RPBE predicts that 3C-silicon carbide has a unit-cell edge length a of 4.402 Å. When it is measured, a = 4.358 Å (β).
HSE06 hybrid DFT predicts that zinc-blende beryllium selenide in F-43m, no. 216 has a theoretical band gap of 3.48 eV. In the lab, BeSe (F-43m) shows a band gap of 4.0 eV.
optB88-vdW gives Ag2WO4 in Pnn2 a theoretical Eg (direct) of 1.37 eV. As measured, Ag2WO4 (Pnn2) has an optical gap of 3.22 eV (at an unstated temperature, on a commercial sample).
B3LYP gives CeCoIn5 in P4/mmm, no. 123 a unit-cell edge length a of 4.795 Å and a c-axis length of 7.677 Å. Experimentally, it has a = 4.601, c = 7.54 Å (diffraction).
r2SCAN+rVV10 gives orthorhombic chromium arsenide an orientation-averaged shear modulus G of 69.2 GPa, an E_iso of 171 GPa, an isotropic transverse contraction ratio of 0.234, an elastic constant C11 of 187 GPa, an elastic constant C12 of 73.8 GPa and an elastic constant C13 of 73.2 GPa.
r2SCAN+rVV10 gives AlV4S8 in F-43m, no. 216 an energy required to separate the solid into free neutral atoms of 4.93 eV atom⁻¹.
BEEF-vdW predicts that cesium manganese bromide in P6_3/mmc, no. 194 has an elastic constant C33 of 35.1 GPa, an elastic constant C44 of 2.7 GPa and an elastic constant C66 of 6.8 GPa. As measured, it has a C33 of 39.3 GPa (single crystal, 298 K, ultrasonic phase comparison) and a C44 of 2.9 GPa (single crystal, 298 K, ultrasonic phase comparison).
vdW-DF3-opt2 gives niobium iron antimonide in F-43m, no. 216 a local spin moment on Nb of 0.00 μ_B and a local spin moment on Fe of 0.00 μ_B.
r2SCANh gives BaMn2P2 in I4/mmm a mean atomic volume of 21.9 Å3/atom. Measurements on BaMn2P2 (I4/mmm) find a volume of 21.29 Å³/atom (diffraction).
rVV10 predicts that α-titanium silicon carbide has a mean atomic volume of 12.2 Å3/atom. As measured, it has a volume of 11.89 Å³/atom (diffraction).
HSE06 hybrid DFT gives DyFeO3 orthoferrite a mean atomic volume of 11.2 Å3/atom. Experimentally, it has a volume of 11.31 Å³/atom (293 K, diffraction).
LAK gives TiOBr in Pmmn a local spin moment on Ti of 0.68 μ_B.